| formula | symmetry | case | functional | remark | result | observed |
|---|---|---|---|---|---|---|
| Mg2V2O7 | P-1 | (001) surface plane, outermost layer O, subsurface O, Mg and V, from the bulk band edges | HSE06 | - | electron affinity 4.0 eV | - |
| Pu2SeCl2 | R-3m | - | r2SCAN+rVV10 | - | exfoliation energy 15.1 meV/Å²; exfoliation energy 41 meV/atom; layer states at Fermi level 0.62 per eV per atom; layer work function 4.33 eV; layer thickness between outermost nuclei 6.95 Å | - |
| α-quartz SiO2 | P3221 | Hf substitutional on Si paired with an As substitutional on Si (Hf(Si)–As(Si)) | r2SCAN | - | binding energy (positive if they attract) (As_Si(+1) + Hf_Si(0) → As_Si–Hf_Si(+1)) 0.21 eV | - |
| imiterite Ag2HgS2 | - | - | r2SCAN | - | formation energy -0.2 eV/atom | - |
| ordered Sr0.25Ca0.75O | Pm-3m | interstitial H (H(i)) | DD-RSH-CAM | - | transition level above valence band (+1/-1) 4.70 eV; transition level below conduction band (+1/-1) 2.06 eV | - |
| rhombohedral BiAlO3 | R3c | F on O's site | r2SCAN with HSE06 band edges | further charges may be stable | transition level above valence band (+1/0) 4.01 eV; transition level below conduction band (+1/0) 0.13 eV | - |
| Ba2In2O5 | Ima2 | neutral vacant O site (Va(O)), 8c site (0.14, 0.05, 0.47), under O-rich conditions | r2SCAN | - | formation energy 3.2 eV | - |
| Cu3SbSe3 | Pnma | - | r2SCAN | - | calculated least direct gap 0.89 eV; calculated band gap with spin-orbit coupling 0.70 eV | band gap = 0.95 eV (powder, 295 K, optical absorption edge) |
| Y(SeO3)F | P21/m | F interstitial (F(i)) | HSE06 | - | transition level above valence band (+1/-1) 1.16 eV; transition level below conduction band (+1/-1) 4.34 eV | - |
| SrNi2Ge | P63/mmc | (10-11) surface plane, outermost layer half a plane of Ge, subsurface Ni | r2SCAN | - | work function 3.7 eV | - |
| CdZnTeSe | Cc | (001) surface plane, outermost layer Zn (out of CdZn), subsurface TeSe, from the bulk band edges | HSE06 | - | electron affinity 3.9 eV | - |
| Cu2CdGeSe2S2 | C2 | vacant Cu site (Va(Cu)) | r2SCAN with HSE06 band edges | - | transition level above valence band (0/-1) 0.05 eV; transition level below conduction band (0/-1) 1.15 eV | - |
| MnAu | P4/mmm | (001) surface plane, outermost layer half a plane of Au, subsurface Mn | r2SCAN | - | moment within spheres of topmost atoms (Mn) 4.31 μB | - |
| Sc5Ge3S | P63/mcm | (10-10) surface, ending in Ge over Sc | r2SCAN | - | work function 4.7 eV | - |
| LaCu2O4 | I41/a | (001) surface, ending in half a plane of Cu over 2 O | r2SCAN | - | moment within spheres of topmost atoms (Cu) 0.56 μB | - |
| 4H-GaSe | - | Cl substitutional on Se (Cl(Se)), Wyckoff position 2a (0, 0, 0.36) | HSE06 | - | transition level above valence band (+1/0) 1.24 eV; transition level below conduction band (+1/0) 0.62 eV; transition level above valence band (0/-1) 1.38 eV; transition level below conduction band (0/-1) 0.48 eV | - |